Measurements on ZrS1.5Se0.5 (alloy, P-3m1) find an ionisation energy of 6.74 eV ((001) face, photoemission threshold). With r²SCAN+D3(BJ), we obtain for a sheet of Zr2S3Se in C2/m (1 layer) an ionization energy of 6.4 eV.